crystal, symmetry, theory, average volume per atom [Å3/atom], experiment
Al3AsP2, Cmc21, r²SCAN+D3(BJ)-ATM, 21, -
CdAg, P4/mmm, GGA-PBEsol, 18, CdAg (Pm-3m): volume 18.46 Å³/atom (diffraction)
MgCd2Se2S, P21, GGA-PBEsol, 26, -
Ca2Sn, Pnma, PET-OMAD-S (machine-learned potential), 30, -
zinc-blende SiGe, -, GGA-PBE, 22, -
hcp Pd, P63/mmc, GGA-PBE, 15, Pd (Fm-3m): volume 14.71 Å³/atom (diffraction)
Co2Cu, P2/m, MEAM (force field), 11, -
Co3NiSi2, Pm, MACE-MPA-0 (machine-learned potential), 11, -
HgIn2Se4, C2, PET-OMAD-S (machine-learned potential), 28, HgIn2Se4 (I-4): volume 28.00 Å³/atom (diffraction)
Pd2PtAu2Ag, Amm2, GGA-PBEsol, 16, -
CrSi, P213, PET-OMat-S (machine-learned potential), 12, volume 12.33 Å³/atom (diffraction)
ZnS, Cmc21, LDA, 19, "ZnS (8-layer polytype, P63mc): volume 19.71 Å³/atom (diffraction)"
RuAsP, Pmn21, MACE-MPA-0 (machine-learned potential), 16, -
MnCoAlSi, F-43m, GGA-PBE, 11, -
3R-MoSe2, -, LDA, 19, -
hcp Ru, P63/mmc, EAM (force field), 14, volume 13.55 Å³/atom (diffraction)